Computed values

PET-OMAD-S (machine-learned potential) run on tetragonal thallium indium diselenide finished: formation energy per atom = -0.49 eV/atom
r2SCAN+D3(BJ)-ATM run on Ru2Pt (No. 71) (remark: doubtful: it includes the strain energy of another functional's geometry) finished: formation energy per atom = 0.02 eV/atom
LAK run on rutile (titanium dioxide) (remark: doubtful: it includes the strain energy of another functional's geometry) finished: formation energy per atom = -3.41 eV/atom; vs experimental value: formation enthalpy = -943.9 kJ/mol (298 K, CODATA review of thermochemical data)
DFT (PBE) run on Li2RhGa (F-43m) (remark: doubtful: it includes the strain energy of another functional's geometry) finished: formation energy per atom = -0.46 eV/atom
PBE+D3(BJ) run on HfSeTe (No. 156), sheet, 1 layer finished: formation energy per atom = -0.95 eV/atom
DFT (PBEsol) run on umangite (Cu3Se2) finished: formation energy per atom = -0.13 eV/atom; vs experimental value: formation enthalpy = -98.9 kJ/mol (powder, 298.15 K, calorimetry)
DFT (PBEsol) run on chalcopyrite copper gallium diselenide finished: formation energy per atom = -0.46 eV/atom; vs experimental value: formation enthalpy = -316.6 kJ/mol
rSCAN run on Ba6N2BiAs (No. 225) (remark: doubtful: it includes the strain energy of another functional's geometry) finished: formation energy per atom = -0.95 eV/atom
DFT (PBEsol) run on antimony triselenide, sheet finished: formation energy per atom = -0.20 eV/atom
PBE+D3 run on CdSnSiGeO7 (No. 1) (remark: doubtful: it includes the strain energy of another functional's geometry) finished: formation energy per atom = -1.87 eV/atom
DFT (PBEsol) run on MoSiC2 (P63mc) finished: formation energy per atom = 0.29 eV/atom
SevenNet-0 (machine-learned potential) run on Ba2SrCaZr4O12 (No. 139) finished: formation energy per atom = -3.21 eV/atom
PBE+D3(BJ) run on gallium(II) sulfide (No. 166), sheet, 1 layer finished: formation energy per atom = -0.68 eV/atom
PBE+D3(BJ) run on NbWS4 (No. 8) finished: formation energy per atom = -1.07 eV/atom
rev-vdW-DF2 run on CdTeMoO6 (P-421m) finished: formation energy per atom = -1.67 eV/atom
DFT (PBEsol) run on InAlO3 (No. 146) finished: formation energy per atom = -2.23 eV/atom
SevenNet-0+D3(BJ) (machine-learned potential) run on ordered MgCl0.5Br1.5 (No. 10) finished: formation energy per atom = -1.83 eV/atom
optB88-vdW run on TiSi3O8 (No. 156) (remark: doubtful: it includes the strain energy of another functional's geometry) finished: formation energy per atom = -2.86 eV/atom
PET-OMAD-S (machine-learned potential) run on thallium magnesium chloride (No. 194) finished: formation energy per atom = -1.53 eV/atom
PBE+D3(BJ) run on indium monoselenide (No. 160) finished: formation energy per atom = -0.49 eV/atom; vs experimental value: formation enthalpy = -118 kJ/mol (rhombohedral, 298 K)
PET-OMat-S (machine-learned potential) run on Ta5W3 (No. 229) finished: formation energy per atom = -0.06 eV/atom
DFT (LDA) run on rutile vanadium dioxide (remark: doubtful: it includes the strain energy of another functional's geometry) finished: formation energy per atom = -2.81 eV/atom; vs experimental value: formation enthalpy = -713 kJ/mol (tetragonal)
PET-OMAD-S (machine-learned potential) run on HfSnSe4 (No. 74) finished: formation energy per atom = -0.79 eV/atom
DFT (r2SCAN) run on ThCoGa4 (Cmcm) finished: formation energy per atom = -0.47 eV/atom